Within DFT-r2SCAN, Zr2Al3C4 [P63/mmc] (+4.5% shear strain between [0001] and [11-20]) is found to have a calculated VBM–CBM gap of 0.0 eV.
As measured, Mn2Au (I4/mmm) has a band gap of 0 eV (tetragonal I4/mmm, metallic, no gap). Mn2Au [#139] was studied in DFT-PBEsol (remark: not the ground state), where its calculated VBM–CBM gap equals 0.0 eV.
Experiment gives AgGaS2 (I-42d) a band gap of 2.69 eV (chalcopyrite, 300 K, direct). Within DFT-PBE, tetragonal AgGaS2 is found to have a calculated VBM–CBM gap of 0.8 eV.
Within HSE06@PBE, SrI2 [#62] (uniaxially strained by -1.5% along [100]) is found to have a calculated VBM–CBM gap of 4.7 eV.
In the lab, ScNbO4 (monoclinic wolframite-type, P2/c) shows a band gap of 4.8 eV (powder, UV-vis diffuse reflectance). ScNbO4 [#115] was studied in B3LYP, where its calculated VBM–CBM gap equals 3.6 eV.
Cd3SeTe2 [#8] (Cm ordering, 44% unlike pairs) was studied in PBE0, where its calculated VBM–CBM gap equals 1.8 eV.
Within DFT-r2SCAN, HfTi3Si4 [Pmma] is found to have a calculated VBM–CBM gap of 0.0 eV.
Zn6S3SeTe2 [#156] (-0.8% biaxial strain parallel to (0001)) was studied in DFT (LDA), where its calculated VBM–CBM gap equals 0.2 eV.
Within HSE06@PBE, SrLaGaO4 [#107] (+1.5% biaxial strain parallel to (110)) (remark: doubtful: the step to a band edge, which was taken from another method's bands, may not hold here) is found to have a calculated VBM–CBM gap of 5.3 eV.
Experiment gives unstrained CuBr (cubic, F-43m) a band gap of 2.94 eV (300 K, direct). CuBr [P4/nmm] (on the lattice of CuI) was studied in DFT-HSE06, where its calculated VBM–CBM gap equals 1.8 eV.
Within DFT-HSE06, Sc2AlGaO6 [#146] (+1.2% biaxial strain parallel to (0001)) is found to have a calculated VBM–CBM gap of 5.9 eV.
When SiC (P63mc) is measured, the band gap is 3.3 eV (4H, indirect). Within HSE06@PBE, 4H-SiC is found to have a calculated VBM–CBM gap of 3.2 eV.